Calculated properties

HfMo (Cmm2, #35) by HSE06 → DOS within ~0.2 eV of E_F 0.820 states/eV per atom
Rb2Li2SeTe (P4mm, #99) by PBEsol+D3(BJ) → average volume per atom 26.7 Å³ per atom
PbZn3TeSSe2 (Cm) by PET-OMat-S (machine-learned potential) → average volume per atom 26.8 Å³ per atom
rhombohedral GeSe by PET-OMAD-S (machine-learned potential) → bulk modulus B 40 GPa [experiment: GeSe (Pnma): bulk modulus 37.9 GPa]